Computed values

According to r2SCAN+D4, HoPO4 (I41/amd) has a bulk modulus of 163 GPa. When it is measured, the bulk modulus is 152 GPa (zircon, single crystal, 300 K, high-pressure single-crystal XRD).
According to vdW-DF3-opt2, diamond (C) has an isotropic shear modulus of 522 GPa, an isotropic Young's modulus of 1123 GPa, an isotropic Poisson's ratio of 0.0758, an elastic constant C11 of 1059 GPa, an elastic constant C12 of 132 GPa and an elastic constant C13 of 132 GPa. As measured, it has a shear modulus of 535 GPa (diamond, Voigt-Reuss-Hill average), a Young's modulus of 1200 GPa (diamond, natural diamond), a Poisson's ratio of 0.07 (diamond, CVD), a C11 of 1079.2 GPa (diamond, single crystal, 13C enriched (13C fraction 0.992), Brillouin scattering) and a C12 of 124.5 GPa (diamond, 300 K).
According to BLYP, natalyite (NaVSi2O6) (remark: in its own antiferromagnetic order) has a net moment of 0.00 μB per atom.
According to B3LYP, zabuyelite (Li2CO3) (C2/c) has a theoretical least direct gap of 7.65 eV. Measurements on Li2CO3 (C2/c) find an optical gap of 7.5 eV (roughly, between 7.1 and 7.6 eV by the onset's assumed shape, at 295 K, by reflection electron energy loss spectroscopy).